Calculated properties

InBi3Se6 in Cmc21, (100)-oriented surface, d_slab = 11.5 Å
functional: r2SCAN meta-GGA
calculated band gap: 1.65 eV
experiment: Bi1.5In0.5Se3 (alloy, R-3m): band gap 0.6 eV (film, optical)

Ni9PdCo3Fe3 in Pm, Fe_Ni× center (site 6 of 9), periodic cell with 32 atoms
functional: HISS
density of states within about 0.4 eV of the Fermi level: 0.224 states/eV per atom
spin polarisation near the Fermi level: -15.04 %
net spin moment of the cell: 48.22 μB
largest spin moment on one atom: 3.438 μB

FeScLa2O6 in P-1, v_La× center, periodic cell with 30 atoms
functional: GGA-PBEsol
remark: not the ground state; doubtful
net spin moment of the cell: 10 μB
largest spin moment on one atom: 3.841 μB

Zn2Pd9Hf in P4/mmm, Pt_Pd center (site 2 of 4), on 1 of 36 sublattice sites
functional: HSE12s
density of states within about 0.4 eV of the Fermi level: 0.568 states/eV per atom

Cu2Ag7 in R-3
functional: r2SCAN+SOC
remark: doubtful
density of states within about 0.4 eV of the Fermi level: 0.235 states/eV per atom

Cu3Fr3As2 in R-3m, C_As center, on 1 of 8 sublattice sites
functional: r2SCAN meta-GGA
net spin moment of the cell: 1 μB
largest spin moment on one atom: 0.254 μB

H2MgHgO2F2 in Pm
functional: r2SCAN-L
hole mass (harmonic mean over directions): 2.214 m_e

Al2InNAs2 in Cm, O_N center, on 1 of 6 sublattice sites
functional: MACE-MPA-0 (machine-learned potential)
substitution energy: -2.89 eV

IrGe4 in Ccce, (001)-oriented surface, d_slab = 8.5 Å
functional: HSE06 hybrid DFT
density of states within about 0.2 eV of the Fermi level: 0.385 states/eV per atom

ZnCd3S3Se in Amm2, v_S× center (next to 3 Cd and 1 Zn), periodic cell with 32 atoms
functional: HSE06 hybrid DFT
mean outward shift of the defect site's first shell of neighbours: -0.176 Å
largest shift of a host atom: 0.722 Å

AgNa2Cl3 in I4/mmm, (110)-oriented surface, d_slab = 11.1 Å
functional: LAK
remark: doubtful: it includes the strain energy of another functional's geometry
surface energy: 0.25 J/m2

NiPd7Pt4 in P-3m1, Co_Pd center (site 3 of 4), dopant: Co, 14.3%
functional: GGA-PBEsol
density of states within about 0.4 eV of the Fermi level: 1.534 states/eV per atom
spin polarisation near the Fermi level: -14.38 %
net spin moment of the cell: 3.161 μB
largest spin moment on one atom: 1.940 μB

V3S2 in I4/mmm, 2D slab, 2-layer-thick film
functional: HSE06+D3(BJ)
work function: 4.28 eV

La3Cr2N6 in I4/mmm, (101) surface, 7.5 Å film
functional: GGA-PBEsol
surface energy: 1.21 J/m2

AlCr4Nb5 in P4/mmm
functional: GGA-PBEsol
calculated band gap: 0.00 eV

HgPb2Sn2Se5 in Cm
functional: r2SCAN meta-GGA
remark: doubtful: the cell and its end members may not have kept one structure
energy of mixing from Sn4HgSe5 and Pb4HgSe5 in the C2/m structure: -1.752 meV/atom

Hf2Zr3N4 in P-3m1, (10-11) surface, 5.4 Å film
functional: r2SCAN+SOC
work function: 3.34 eV

Cd2PbTe3 in Pmn21, Sn_Pb center, on 1 of 4 sublattice sites
functional: r2SCAN meta-GGA
lattice constant a: 4.577 Å
lattice constant b: 16.02 Å
lattice constant c: 6.288 Å
mean distance from the doped site to its 4 nearest neighbours: 3.175 Å
change in volume per atom: 0.002 %

BeMgPo2 in P-4m2
functional: revTPSS
volume: 30.7 Å³/atom

InCu3Ga4O8 in Pmm2, neutral In-on-Ga antisite (site 1 of 2), 32-atom cell
functional: r2SCAN meta-GGA
calculated gap between filled and empty levels: 0.000 eV

SnAg4Pd in C2/m, (010)-oriented surface, d_slab = 4.3 Å
functional: HSE06 hybrid DFT
remark: doubtful
density of states within about 0.2 eV of the Fermi level: 0.152 states/eV per atom

Cs2Ag2TiS4 in P42/mcm, Sb substituting for Ti, 1 in 4
functional: HSE06 hybrid DFT
calculated gap between filled and empty levels: 0.756 eV
net spin moment of the cell: 1 μB
largest spin moment on one atom: 0.157 μB

In6Ag7 in R-3m
functional: BEEF-vdW
remark: doubtful: it includes the strain energy of another functional's geometry
formation energy: 0.03 eV/atom

HgPb2S2I2 in C2/m, (010)-oriented surface, d_slab = 4.4 Å
functional: GGA-PBEsol
surface energy: 0.18 J/m2